Calculated properties

Crystal; Space group; Case; Method; Calculated lowest direct bandgap [eV]; experiment
silica (SiO₂); #180; -; PBEsol; 5.687; SiO2 (P42/mnm): optical gap 8.75 eV (single crystal, 290 K, optical absorption threshold)
Pb2HfZrO6; Fm-3m; on the lattice of Pb2HfTiO6; r2SCAN; 2.935; -
defect stannite zinc thiogallate; -; -; PBEsol+D3; 2.044; -
zinc hexafluorostannate (ZnSnF₆); #6; -1.5% (100) biaxial strain; PBE0@PBE; 4.847; -